Computed values

ordered CdSe₀.₅Te₀.₅ (Pmmn, orthorhombic) | PBEsol | density of states within about 0.2 eV of the Fermi energy: 0.302 states/eV per atom
M-YTaO₄, uniaxial strain ε = +1% along [100] | PBEsol | minimum optical phonon frequency ω_min at the Γ point (imaginary modes negative): 111.1 1/cm
Na₂BaSrAs₂ (P-4m2, tetragonal) | HISS | theoretical energy gap: 1.76 eV
stannite-type Cu₂ZnGeS₄, uniaxial strain ε = +1.6% along [001] | MACE-MPA-0+D3(BJ) (machine-learned potential) (remark: without LO-TO splitting) | maximum zone-center phonon frequency (no LO-TO splitting): 354 1/cm
GaS (R-3m), -1% uniaxial strain along [0001] | r2SCAN+rVV10 | volume per atom: 21.5 Å³/atom; vs measured: unstrained GaS (P63/mmc): volume 21.57 Å³/atom (diffraction)
Sr2Mn2OS2F2 (I4/mmm) | HISS (remark: without LO-TO splitting) | maximum zone-center phonon frequency (no LO-TO splitting): 511 1/cm
SnSi₁₃ (R3m, rhombohedral) | PET-OMat-S (machine-learned potential) | minimum optical phonon frequency ω_min at the Γ point (imaginary modes negative): 47.65 1/cm | average lattice thermal conductivity at 300 K: 42.66 W/mK | κL (⊥ c, 300 K): 54.99 W/mK | c-axis phonon thermal conductivity κph at T = 300 K: 18.00 W/mK | average κL at 300 K (isotopically pure): 45.63 W/mK
MoRu₃Si₂ (P4/mmm, tetragonal) | r2SCAN | density of states within about 0.2 eV of the Fermi energy: 0.351 states/eV per atom | Drude plasma energy ħω_p averaged over directions: 5.725 eV | ħω_p,ab: 6.588 eV | Drude ħω_p (c-axis component): 3.396 eV | direction-averaged ρλ: 10.89 10⁻¹⁶ Ω m² | product of resistivity and electron mean free path in the ab plane: 8.130 10⁻¹⁶ Ω m²
Cs₂Li₄BiSb (Pmm2, orthorhombic) | HSEsol+SOC (remark: doubtful) | hole eff. mass (directional harmonic avg.): 0.307 m0
La4Zr (R-3m), at 2 GPa | HISS | volume per atom: 33.1 Å³/atom
Cd₂MgSeTe₂ (C2, monoclinic) | r2SCAN (remark: without LO-TO splitting) | maximum zone-center phonon frequency (no LO-TO splitting): 273 1/cm
CuZnGaSe₃ (Cm, monoclinic) | LDA | volume per atom: 21.2 Å³/atom
CaZrZnGa (F-43m, cubic) | HSE06 | density of states within about 0.2 eV of the Fermi energy: 0.582 states/eV per atom | avg. Fermi velocity vF: 4.496 10⁵ m/s
AgMnInTe₃ (P1, triclinic), +3% (100) biaxial strain, out-of-plane dimension fixed | r2SCAN | total magnetic moment per atom: 0.00 Bohr magnetons per atom
Ca₂Au₂PSb (P3m1, trigonal) | r2SCAN | density of states within about 0.2 eV of the Fermi energy: 0.120 states/eV per atom
Sc₂InAlN₄ (Cmmm, orthorhombic) | LDA | heat of formation: -1.46 eV atom⁻¹